{"formula": "body-centered tetragonal In", "case": "+3% strain applied along the [001] axis", "xc": "SCAN", "average volume per atom [A^3/atom]": 26.3, "observed": "unstrained In (I4/mmm): volume 25.49 Å³/atom (diffraction)"}
{"formula": "La4Ir3Zn", "sg": "Pmm2", "case": "+4.5% strain applied along the [100] axis", "xc": "PBEsol", "average volume per atom [A^3/atom]": 24.0}
{"formula": "FeMnCo2Pt8", "sg": "P-31m", "case": "same cell size and shape as FeMnCo2Ni8", "xc": "r2SCAN", "net spin moment [μB/atom]": 0.94}
{"formula": "Mn2S3", "sg": "R-3c", "xc": "PBEsol", "a [angstrom]": 5.684, "unit cell dimension c [angstrom]": 15.52, "D_calc [g/cm3]": 4.728, "average nearest-neighbour interatomic distance [angstrom]": 2.270, "minimum first-shell coordination distance d_min of Mn [angstrom]": 2.270, "distance from manganese to the furthest atom in its first coordination sphere [angstrom]": 2.303}
{"formula": "ordered MoOI0.5Cl3.5", "sg": "P1", "case": "at 0.5 GPa", "xc": "GLLB-SC", "remark": "doubtful", "mh* (harmonic average over directions) [m_e]": 3.044}
{"formula": "K3WO4F", "sg": "P-43m", "xc": "r2SCAN", "formation energy per atom [eV/atom]": -2.46}
{"formula": "TaCrSi3C5", "sg": "P3m1", "xc": "RPA@PBEsol", "remark": "doubtful: it includes the strain energy of another functional's geometry", "formation energy per atom [eV/atom]": 0.01}
{"formula": "MnAu2In", "sg": "Pmmm", "xc": "HSE03", "density of electronic states g(E) within roughly 0.4 eV on either side of the Fermi level [states/eV per atom]": 0.308, "largest local spin magnetic moment μ_spin [μB]": 4.461}